{"compound": "trigonal TiO₂", "space_group": "No. 152", "system": "-0.5% uniaxial deformation along [0001]", "method": "GFN1-xTB (tight binding)", "effective mass of electrons [m₀]": 1.99, "experiment": "unstrained TiO2 (anatase, I41/amd): electron mass = 1 m_e (approximate)"}
{"compound": "rock-salt SrSe", "space_group": "No. 225", "method": "DFT-r2SCAN", "effective mass of electrons [m₀]": 0.39}
{"compound": "trigonal MgCdZn₂S₄", "space_group": "No. 156", "system": "-0.75% uniaxial deformation along [11-20]", "method": "PBE+D3(BJ)", "effective mass of electrons [m₀]": 0.18}
{"compound": "cassiterite (SnO₂)", "system": "+2% uniaxial deformation along [100]", "method": "mBJ", "effective mass of electrons [m₀]": 0.29, "experiment": "unstrained SnO2 (P42/mnm): electron mass = 0.3 m_e (density-of-states)"}
{"compound": "monoclinic Ge₁₁Si", "space_group": "No. 8", "method": "MS2", "remark": "doubtful: the gap is so narrow that the bands may be inverted", "effective mass of electrons [m₀]": 0.02}
{"compound": "trigonal ScGaN₂", "space_group": "No. 156", "method": "SCAN", "effective mass of electrons [m₀]": 0.22}
{"compound": "orthorhombic Ba₃Ti₂SnO₉", "space_group": "No. 65", "system": "+1.2% uniaxial deformation along [100]", "method": "r²SCAN+D3(BJ)-ATM", "effective mass of electrons [m₀]": 2.10}
{"compound": "cubic Cs₂SiF₆", "space_group": "No. 225", "method": "DFT-PBEsol", "effective mass of electrons [m₀]": 0.50}
{"compound": "wurtzite AlN", "space_group": "P63mc", "method": "DFT-PBEsol", "effective mass of electrons [m₀]": 0.36}
{"compound": "tetragonal InScAl₂N₄", "space_group": "No. 111", "method": "DFT-PBEsol", "effective mass of electrons [m₀]": 0.27}
{"compound": "monoclinic SiO₂", "space_group": "No. 5", "system": "-1% uniaxial deformation along [010]", "method": "DFT-PBEsol", "effective mass of electrons [m₀]": 0.59, "experiment": "SiO2 (amorphous): electron mass = 0.5 m_e (film, tunnelling effective mass, thermally grown thin oxide, Fowler-Nordheim tunnelling)"}
{"compound": "monoclinic GaAlAs₂", "space_group": "No. 8", "system": "-1.6% uniaxial deformation along [100]", "method": "TPSS", "remark": "doubtful", "effective mass of electrons [m₀]": 0.09}
{"compound": "tetragonal InGaP₂", "space_group": "No. 115", "method": "DFT (LDA)", "effective mass of electrons [m₀]": 0.07, "experiment": "InGaP2 (alloy, F-43m): electron mass = 0.092 m_e (film, optically detected cyclotron resonance)"}
{"compound": "Ba3SrNb2O9", "space_group": "P63/mmc", "system": "+1.5% uniaxial strain along [1-100]", "method": "DFT-PBEsol", "remark": "doubtful", "effective mass of electrons [m₀]": 1.55}
{"compound": "hexagonal ZrSiC₂", "space_group": "No. 186", "method": "DFT-PBE", "effective mass of electrons [m₀]": 0.48}
{"compound": "PbGeSSe", "space_group": "Pmn21", "method": "RPBE", "effective mass of electrons [m₀]": 0.16}
{"compound": "VPO5", "space_group": "C2/c", "method": "DFT-PBEsol", "effective mass of electrons [m₀]": 0.92}
{"compound": "monoclinic Li₄SiGeO₆", "space_group": "No. 8", "system": "+2.4% uniaxial deformation along [001]", "method": "GLLB-SC", "remark": "doubtful: the differences between the cells may be largely numerical noise or rounding", "effective mass of electrons [m₀]": 0.66}
{"compound": "monoclinic NaAgCuF₄", "space_group": "No. 7", "system": "shear strain of +6.75% between the [010] and [001] directions", "method": "PBEsol+U", "remark": "doubtful", "effective mass of electrons [m₀]": 2.22}
{"compound": "rhombohedral MgZnHf₂O₆", "space_group": "No. 146", "method": "DFT-PBE", "effective mass of electrons [m₀]": 0.43}
{"compound": "hexagonal BN", "space_group": "No. 194", "system": "under biaxial strain of +1% in the (0001) plane, other dimensions fixed", "method": "vdW-DF-C09", "effective mass of electrons [m₀]": 0.54}
{"compound": "orthorhombic BaSrZr₂O₆", "space_group": "No. 44", "system": "at 4 GPa", "method": "DFT (LDA)", "effective mass of electrons [m₀]": 0.62}
{"compound": "AlGaHfMoO8", "space_group": "Cm", "system": "-1.2% biaxial strain in the (010) plane", "method": "DFT-r2SCAN", "remark": "doubtful", "effective mass of electrons [m₀]": 2.05}
{"compound": "tetragonal TiWO₅", "space_group": "No. 107", "method": "DFT-r2SCAN", "remark": "doubtful", "effective mass of electrons [m₀]": 0.41}
{"compound": "Sc₂Te₃", "system": "sheet, uniaxial ε = -2% along the shortest lattice translation", "method": "DFT-PBE", "remark": "doubtful", "effective mass of electrons [m₀]": 0.45}
{"compound": "cubic Ca₂TiMnO₆", "space_group": "No. 225", "system": "with the lattice vectors of Sr₂TiMnO₆", "method": "DFT-PBE", "effective mass of electrons [m₀]": 0.55}
{"compound": "tetragonal Hf₂GeSiO₈", "space_group": "No. 82", "system": "(110) plane strained biaxially by +2.4%", "method": "DFT-PBE", "effective mass of electrons [m₀]": 1.11}
{"compound": "rhombohedral MgScGaO₄", "space_group": "No. 160", "method": "BLYP", "effective mass of electrons [m₀]": 0.44}
{"compound": "trigonal Cu₂InAlSe₄", "space_group": "No. 164", "method": "DFT-PBE", "effective mass of electrons [m₀]": 0.13}
{"compound": "monoclinic SnSi₂Ge₃", "space_group": "No. 9", "system": "(001) plane strained biaxially by -1.5%", "method": "DFT-PBE", "remark": "doubtful", "effective mass of electrons [m₀]": 0.13}
{"compound": "trigonal In₃GaSe₄", "space_group": "No. 156", "system": "+2% uniaxial deformation along [11-20]", "method": "PBE+D3(BJ)", "remark": "doubtful: the gap is so narrow that the bands may be inverted", "effective mass of electrons [m₀]": 0.06}
{"compound": "monoclinic AuAlCl₄", "space_group": "No. 12", "system": "at 4 GPa", "method": "PBE+D3(BJ)", "effective mass of electrons [m₀]": 0.43}